Calculated properties

* Sc3Ir2Ag in P4/mmm, no. 123: r2SCAN energy of formation -0.88 eV per atom
* BeZn4S3Te2 in R3m, no. 160: AM05 (remark: doubtful: it includes the strain energy of another functional's geometry) energy of formation -0.51 eV per atom
* Ge8SiC in Imm2, -3.6% biaxial strain in the (001) plane: HSE06 volume 19.2 Å³ per atom
* Ti3VC2N2 in Cmmm, no. 65: MACE-MPA-0 (machine-learned potential) lowest optical phonon at the zone centre (negative if imaginary) 149.7 cm⁻¹
* wurtzite indium(III) phosphide in P6_3mc, no. 186, under biaxial strain of -4.5% in the (10-10) plane: evGW0@PBEsol computed smallest direct gap 1.166 eV [lab value: InP (P63mc): band gap = 1.42 eV (nanostructure, 300 K, photoluminescence)]
* CaCu4As2 in R-3m: r2SCAN+SOC density of states within about 0.2 eV of the Fermi level 0.189 states/eV per atom
* RbK2P in Fm-3m, no. 225: MACE-MPA-0+D3(BJ) (machine-learned potential) volume 29.7 Å³ per atom
* titanite-type CaGe2O5 in C2/c, no. 15, uniaxial strain ε = -2% along [010]: PET-OMat-S (machine-learned potential) volume 11.8 Å³ per atom [lab value: unstrained CaGe2O5 (P1): volume = 11.28 Å³/atom (diffraction)]
* MgTiGa2 in P4/mmm, no. 123, +1.6% axial strain along [001] at fixed cross-section: r2SCAN lowest optical phonon at the zone centre (negative if imaginary) 143.9 cm⁻¹
* Ca2Pd3In in R-3m, no. 166: MACE-MPA-0 (machine-learned potential) volume 20.8 Å³ per atom
* CdSiP2 in I-42d: TPSS energy of formation -0.20 eV per atom [lab value: formation enthalpy = -108.8 kJ/mol, or -0.2819 eV/atom]
* kesterite CZTSe: PBEsol lowest optical phonon at the zone centre (negative if imaginary) 58.89 cm⁻¹, mean lattice thermal conductivity at 300 K 7.554 W/(m K), lattice thermal conductivity across the c axis at 300 K 7.543 W/(m K), lattice thermal conductivity along the c axis at 300 K 7.577 W/(m K), mean lattice thermal conductivity at 300 K with a single isotope of each element 7.659 W/(m K) [lab value: thermal conductivity = 3.2 W/(m K), thermal conductivity = 3.3 W/(m K) (300 K)]
* LiScTe2 in P-3m1, no. 164: r2SCAN+D3(BJ)-ATM highest zone-centre vibration of the computed cell 316.8 cm⁻¹
* YNbS4 in P2/c, no. 13: PBEsol bulk modulus 79 GPa
* Ca4PAsI2 in P2/m, no. 10: PBEsol mean distance from Ca to its 3 nearest neighbours 2.852 Å
* Ti2NbCo6Ga3 in Immm, no. 71: r2SCAN+rVV10 (remark: doubtful: it includes the strain energy of another functional's geometry) energy of formation -0.47 eV per atom
* Ca2Cu2AsSb in Amm2: r2SCAN+SOC density of states within about 0.4 eV of the Fermi level 0.228 states/eV per atom
* TaHfSe4 in P2/m, no. 10: HSE06+D3(BJ) density of states within about 0.4 eV of the Fermi level 0.289 states/eV per atom
* SrAu2Si2 in I4/mmm, on the lattice of LaAu2Si2: PBEsol density of states within about 0.2 eV of the Fermi level 0.284 states/eV per atom
* W2Ti2Si3Ge in Pm, no. 6: PBEsol lowest optical phonon at the zone centre (negative if imaginary) 74.33 cm⁻¹, electron-phonon coupling constant λ 0.338, electrons' mean free path at 300 K 7.893 nm
* TiSi2C3 in P3m1, no. 156: HSE06 computed smallest direct gap 2.025 eV
* barium calcium tungstate (Ba2CaWO6) in C2/m, no. 12: r2SCAN-L volume 14.9 Å³ per atom [lab value: Ba2CaWO6 (I4/m): volume = 14.81 Å³/atom (diffraction)]
* Ba4LaNd3N4 in I4mm, no. 107: PBEsol density 5.702 g/cm³, mean distance to the nearest neighbour 2.784 Å, lattice constant a 6.244 Å, lattice constant c 17.58 Å, mean distance from La to its 4 nearest neighbours 2.425 Å, mean distance from Nd to its 4 nearest neighbours 2.341 Å
* SnSi3C2Ge2 in Pmm2: r2SCAN volume 16.5 Å³ per atom
* Sc3YAlN5 in I4mm, no. 107: PET-MAD-S 1.6 (machine-learned potential) lowest optical phonon at the zone centre (negative if imaginary) -220.5 cm⁻¹
* Mg3S2Se in R3m, no. 160: LDA (remark: doubtful: the cell isn't fully relaxed) volume 23.5 Å³ per atom
* wurtzite-derived Mg2SbN3, uniaxial strain ε = -2.4% along [001]: r2SCAN lattice constant a 10.33 Å, lattice constant b 5.931 Å, lattice constant c 5.229 Å, density 4.405 g/cm³, mean distance to the nearest neighbour 2.005 Å, shortest distance from N to its first shell of neighbours 1.954 Å
* MgYCu4 in F-43m, no. 216, using the MgYCo4 cell parameters: r2SCAN density of states within about 0.2 eV of the Fermi level 0.418 states/eV per atom
* Sr2In2PAs in P-6m2, no. 187, using the Sr2Au2PAs cell parameters: PBEsol lowest optical phonon at the zone centre (negative if imaginary) -79.78 cm⁻¹
* magnesium metagermanate ilmenite, under biaxial strain of +3% in the (10-10) plane: HSE06 computed band gap 5.47 eV [lab value: unstrained MgGeO3 (Pbca): optical gap = 5.68 eV (polycrystal, 295 K, diffuse reflectance)]
* Cs2LaAgBr6 in Fm-3m, no. 225: HSE06 density 4.235 g/cm³, mean distance to the nearest neighbour 3.125 Å, lattice constant a 11.59 Å, mean distance from the La site to its 6 nearest neighbours 2.916 Å
* CdZn4S3Te2 in R3m, -1.5% biaxial strain in the (11-20) plane: r2SCAN energy relative to the unstrained cell 3.633 meV/atom, mean in-plane stress, positive in tension -1.599 GPa